First-principles data

HSE06 predicts that tetragonal barium titanium sulfide (BaTiS3) (P4mm, no. 99) has a volume per atom of 22.3 Å³/atom. When BaTiS3 (P63/mmc) is measured, the volume is 22.92 Å³/atom (diffraction).
LDA gives tetragonal lead zinc fluoride (Pb2ZnF6) (I4/mmm, no. 139) a formation energy of -2.49 eV/atom.
r²SCAN predicts that hexagonal Mo4GaGeC2 (P-6m2, no. 187) has a cell parameter a of 3.109 Å, a length of lattice vector c of 12.73 Å, a ρ_calc of 8.574 g/cc and a mean NN distance of 2.271 Å.
r²SCAN predicts that Sr6AlInO2 (Fm-3m) (-0.75% biaxial strain in the (001) plane) has an electronic DOS in a window of about ±0.2 eV centered on the Fermi energy of 0.852 states/eV per atom, a strain energy of 0.429 meV atom⁻¹ and an average of the two in-plane principal stresses (tension taken as positive) of -0.334 GPa.
SevenNet-0 (machine-learned potential) predicts that monoclinic Cs2PuO2F4 (C2/m, no. 12) (remark: without LO-TO splitting) has a highest phonon wavenumber at q = 0 (without LO–TO splitting) of 908 cm-1.
r²SCAN gives MgPbZn2Te4 (Amm2) (remark: doubtful) an electron effective mass of 0.20 m_e.
PBEsol predicts that tetragonal lanthanum nickel oxide (La2NiO4) (I4/mmm, no. 139) (biaxially strained by +2% in the (001) plane) (remark: doubtful) has a strain energy of 6.137 meV atom⁻¹ and an average of the two in-plane principal stresses (tension taken as positive) of 3.729 GPa.
HSE06 gives Cs2InCl5 (P4/mmm) (-1% uniaxial strain along [100]) (remark: doubtful) a hole effective mass (harmonic mean over directions) of 1.839 m_e.
HSE12 gives LaMnSiN (P4/nmm) (no spin) an electronic DOS in a window of about ±0.4 eV centered on the Fermi energy of 0.300 states/eV per atom.
PBEsol+SOC gives orthorhombic magnesium scandium telluride (Mg3ScTe4) (Cmmm, no. 65) (in the Mg3YTe4 lattice) an electronic DOS in a window of about ±0.2 eV centered on the Fermi energy of 0.570 states/eV per atom.
LC-ωPBE gives tetragonal lithium barium chromium oxide (Li2BaCrO4) (I-42m, no. 121) (in the Li2SrCrO4 lattice) a magnetic moment per atom of 0.25 μ_B/atom.
PBEsol predicts that monoclinic strontium gold selenide (SrAuSe2) (C2/m, no. 12) has an electron effective mass of 0.17 m_e.
r²SCAN predicts that trigonal Mn3ZnSeTe3 (P3m1, no. 156) (in the Cd3ZnSeTe3 lattice) has a calculated bandgap of 0.68 eV.
r2SCANh predicts that orthorhombic tin magnesium oxide (Sn2MgO3) (Pmn21, no. 31) (+2% (001) biaxial strain, out-of-plane dimension fixed) has a calculated bandgap of 2.34 eV.
HSE06 predicts that cubic TaNi intermetallic (Pm-3m, no. 221) has an electronic DOS in a window of about ±0.2 eV centered on the Fermi energy of 0.736 states/eV per atom and a mean carrier speed at the Fermi energy of 5.583 10⁵ m/s.
PBEsol predicts that cubic vanadium chromium manganese germanide (VCrMnGe) (F-43m, no. 216) (remark: doubtful) has a B_0 of 222 GPa.